Computed values

ZnHfN<sub>2</sub> (#156) by r2SCAN → lattice constant a 3.239 Å, lattice constant c 5.280 Å, density 9.411 g/cm³, mean distance to the nearest neighbour 2.029 Å
1T-PtTe<sub>2</sub>, -0.5% uniaxial strain along [11-20] by r2SCAN → lattice constant a 4.046 Å, lattice constant c 5.537 Å, density 9.558 g/cm³, mean distance to the nearest neighbour 2.703 Å, shortest distance from Pt to its first shell of neighbours 2.703 Å, longest distance from Pt to its first shell of neighbours 2.708 Å; vs measured: unstrained PtTe2 (CdI2 type, P-3m1): density = 9.8 g/cm³ (single crystal, slightly Pt-deficient, trace S, hydrostatic weighing); unstrained PtTe2 (trigonal 1T (CdI2 type), P-3m1): a = 4.025, c = 5.224 Å (single crystal, X-ray diffraction)
Cd<sub>3</sub>Se<sub>2</sub>Te (#156) by HSE06 → lattice constant a 4.444 Å, lattice constant c 21.78 Å, density 5.551 g/cm³, mean distance to the nearest neighbour 2.689 Å, shortest distance from Cd to its first shell of neighbours 2.659 Å, longest distance from Cd to its first shell of neighbours 2.844 Å
TaAs<sub>2</sub> (#180), at 10 GPa by r2SCAN → lattice constant a 4.779 Å, lattice constant c 7.178 Å, density 11.61 g/cm³, mean distance to the nearest neighbour 2.737 Å, mean distance from the As site to its 10 nearest neighbours 2.760 Å; vs measured: TaAs2 (NbAs2 type, C2/m) at ambient pressure: density = 10.34 g/cm³ (X-ray density, X-ray diffraction)
CuBS<sub>2</sub> (#122) by r2SCAN → lattice constant a 4.987 Å, lattice constant c 9.043 Å, density 4.089 g/cm³, mean distance to the nearest neighbour 2.027 Å; vs measured: a = 5.044, c = 8.947 Å (powder X-ray diffraction)
theta-MnN (I4/mmm), +3% uniaxial strain along [110] by r2SCAN → lattice constant a 3.005 Å, lattice constant c 4.125 Å, density 6.152 g/cm³, mean distance to the nearest neighbour 2.063 Å, shortest distance from N to its first shell of neighbours 2.063 Å, longest distance from N to its first shell of neighbours 2.168 Å; vs measured: unstrained MnN (I4/mmm): a = 2.994, c = 4.175 Å (synchrotron powder X-ray diffraction)
GaAl<sub>2</sub>BN<sub>4</sub> (#121), at 6 GPa by r2SCAN → lattice constant a 4.212 Å, lattice constant c 8.237 Å, density 4.330 g/cm³, mean distance to the nearest neighbour 1.712 Å, shortest distance from B to its first shell of neighbours 1.605 Å, longest distance from B to its first shell of neighbours 1.605 Å
RbAuSe (Cmcm) by r2SCAN → lattice constant a 6.837 Å, lattice constant b 8.391 Å, lattice constant c 6.890 Å, density 6.072 g/cm³, mean distance to the nearest neighbour 2.781 Å, mean distance from Se to its 2 nearest neighbours 2.436 Å; vs measured: a = 6.782, b = 8.332, c = 6.744 Å (diffraction, on the paper's own axes)
NbRu<sub>2</sub>Pt (#12) by r2SCAN → lattice constant a 5.546 Å, lattice constant b 5.547 Å, lattice constant c 3.839 Å, density 13.78 g/cm³, mean distance to the nearest neighbour 2.743 Å, mean distance from Nb to its 12 nearest neighbours 2.754 Å
TiSnS2Se2 (P-3m1), at 6 GPa by r2SCAN+D3(BJ) → lattice constant a 3.529 Å, lattice constant c 11.11 Å, density 5.386 g/cm³, mean distance to the nearest neighbour 2.524 Å, mean distance from the Sn site to its 6 nearest neighbours 2.521 Å
rhombohedral barium hexafluorostannate (R-3m, #166) by r2SCAN → lattice constant a 7.518 Å, lattice constant c 7.418 Å, density 5.077 g/cm³, mean distance to the nearest neighbour 2.074 Å, shortest distance from Sn to its first shell of neighbours 1.972 Å, longest distance from Sn to its first shell of neighbours 1.972 Å
ZnIn<sub>2</sub>Se<sub>4</sub> (#111), +2% biaxial strain in the (001) plane by HSE06 → lattice constant a 5.924 Å, lattice constant c 5.605 Å, density 5.157 g/cm³, mean distance to the nearest neighbour 2.528 Å, shortest distance from In to its first shell of neighbours 2.615 Å, longest distance from In to its first shell of neighbours 2.615 Å; vs measured: unstrained ZnIn2Se4 (tetragonal): density = 5.36 g/cm³ (experimental density)
AgZn<sub>2</sub>InSe<sub>4</sub> (#121) by HSE06 → lattice constant a 5.898 Å, lattice constant c 11.76 Å, density 5.434 g/cm³, mean distance to the nearest neighbour 2.521 Å, shortest distance from Ag to its first shell of neighbours 2.640 Å, longest distance from Ag to its first shell of neighbours 2.640 Å
Nb<sub>2</sub>O<sub>2</sub>IBr<sub>3</sub> (#1), +1% uniaxial strain along [010] by r2SCAN+D3(BJ) → lattice constant a 3.881 Å, lattice constant b 7.245 Å, lattice constant c 7.351 Å, density 5.026 g/cm³, mean distance to the nearest neighbour 2.255 Å, shortest distance from O to its first shell of neighbours 1.821 Å
Pt<sub>2</sub>B (#194) by r2SCAN → lattice constant a 2.926 Å, lattice constant c 10.35 Å, density 17.36 g/cm³, mean distance to the nearest neighbour 2.184 Å
2H-SnS<sub>2</sub> by HSE06+D3 → lattice constant a 3.648 Å, lattice constant c 6.074 Å, density 4.336 g/cm³, mean distance to the nearest neighbour 2.557 Å, shortest distance from Sn to its first shell of neighbours 2.557 Å, longest distance from Sn to its first shell of neighbours 2.557 Å; vs measured: a = 3.652, c = 5.902 Å (single crystal, vapor transport, 5% excess sulfur, X-ray diffraction), density = 4.5 g/cm³ (288 to 298 K)